Computed values

We ran LDA on Ni2CuAl2 in R3m (remark: doubtful: it includes the strain energy of another functional's geometry) and found that its formation energy is -0.27 eV atom⁻¹. When La$_2$Au$_3$GaAl$_4$ in P$\bar{4}$m2 is calculated with PBEsol, the formation energy is -0.75 eV atom⁻¹. We ran MACE-MPA-0 (machine-learned potential) on Lu$_5$ScSe$_4$S$_4$ in P1 and found that its formation energy is -1.93 eV atom⁻¹. We ran rVV10 on ZrNbSe$_4$ in P2/m and found that its formation energy is -1.02 eV atom⁻¹. When DyAl$_2$Si$_2$ in P$\bar{3}$m1 is calculated with SevenNet-0 (machine-learned potential) (remark: not the ground state), the formation energy is -0.40 eV atom⁻¹. We ran WC on Lu$_2$Cu$_2$SrPbSe$_6$ in Amm2 and found that its formation energy is -1.30 eV atom⁻¹. When Al8C2S5O3 in P1 is calculated with MACE-MPA-0 (machine-learned potential), the formation energy is -1.31 eV atom⁻¹. When an isolated sheet of Ga$_2$TeS in P6$_3$mc (1 layer) is calculated with rVV10, the formation energy is -0.40 eV atom⁻¹. We ran BEEF-vdW on In$_4$AsSb$_3$ in C2/m (remark: doubtful: it includes the strain energy of another functional's geometry) and found that its formation energy is 0.05 eV atom⁻¹. We ran r2SCAN on Pt$_2$Cu in Pnma and found that its formation energy is -0.13 eV atom⁻¹. We ran SCAN+rVV10 on Y$_2$AlCo$_3$ in R$\bar{3}$m and found that its formation energy is -0.22 eV atom⁻¹. When potassium tetrachloridoferrate(III) (KFeCl$_4$) in P2$_1$/c is calculated with r²SCAN+rVV10 (remark: doubtful: it includes the strain energy of another functional's geometry), the formation energy is -1.58 eV atom⁻¹. When Ca2ScSbO6 in P21/c is calculated with HSE06, the formation energy is -2.79 eV atom⁻¹. We ran r²SCAN+rVV10 on Sc$_4$Rh$_2$CuZn in R$\bar{3}$m (remark: doubtful: it includes the strain energy of another functional's geometry) and found that its formation energy is -0.69 eV atom⁻¹. We ran OFR2 on yttrium(II) oxide (YO) in R$\bar{3}$m (remark: doubtful: it includes the strain energy of another functional's geometry) and found that its formation energy is -3.02 eV atom⁻¹. When MoSi$_3$C$_4$ in Cm is calculated with PET-OMat-S (machine-learned potential), the formation energy is 0.12 eV atom⁻¹. When Cs$_2$LiAlH$_6$ in Fm$\bar{3}$m is calculated with RPA@r²SCAN (remark: doubtful: it includes the strain energy of another functional's geometry), the formation energy is -0.32 eV atom⁻¹. When Mg$_2$Zn$_3$CdSe$_4$Te$_2$ in Cm is calculated with LDA, the formation energy is -0.67 eV atom⁻¹. We ran LDA on Ni$_3$Ag$_3$Au$_2$In$_{16}$ in I222 (remark: doubtful: it includes the strain energy of another functional's geometry) and found that its formation energy is -0.08 eV atom⁻¹. When MnPd$_2$Pt$_2$Zn$_3$ in Pmmm is calculated with HSE06, the formation energy is -0.74 eV atom⁻¹. We ran MACE-MPA-0 (machine-learned potential) on BaGa2O4 in Fd-3m and found that its formation energy is -1.99 eV atom⁻¹. We ran MS-PBEl on tetragonal iron hemiboride in I4/mcm (remark: doubtful: it includes the strain energy of another functional's geometry) and found that its formation energy is -0.26 eV atom⁻¹. In the lab, it shows a formation enthalpy of -66.9 kJ/mol, or -0.231 eV per atom (at 298 K). We ran r²SCAN+D3(BJ) on an isolated sheet of As$_2$S$_2$Se in P2$_1$/c (1 layer) and found that its formation energy is -0.08 eV atom⁻¹. When Bi3Sb5P6Se2 in Cm is calculated with r2SCAN (remark: doubtful: it relaxed to a cell whose proportions differ from the given one's by over 8%), the formation energy is 0.07 eV atom⁻¹. We ran MACE-MPA-0 (machine-learned potential) on CoPt$_8$ in I4/mmm and found that its formation energy is -0.04 eV atom⁻¹. We ran r2SCAN on Mg2Mo3O8 in P63mc (remark: doubtful: a label or description may not fit the structure that was computed) and found that its formation energy is -2.37 eV atom⁻¹. We ran PBEsol on Cu2HgSnS2Se2 in Fmm2 and found that its formation energy is -0.30 eV atom⁻¹. We ran r²SCAN+SOC on MgZr in P4/nmm (remark: doubtful: it includes the strain energy of another functional's geometry) and found that its formation energy is -0.03 eV atom⁻¹. When KLi$_2$As in Pmmn is calculated with LDA, the formation energy is -0.64 eV atom⁻¹. We ran PBEsol on LaSnO in P4/nmm and found that its formation energy is -2.25 eV atom⁻¹. We ran HSE06 on TlGeSbBr$_6$ in P312 and found that its formation energy is -0.74 eV atom⁻¹. When VRh$_8$ in I4/mmm is calculated with r²SCAN+SOC, the formation energy is -0.19 eV atom⁻¹.